Computed values

| crystal | symmetry | lab value | theory | volume [Å³ per atom] |
|---|---|---|---|---|
| KLuW2O8 | C2/c | volume = 12.78 Å³/atom (293 K, diffraction) | SCAN | 12.7 |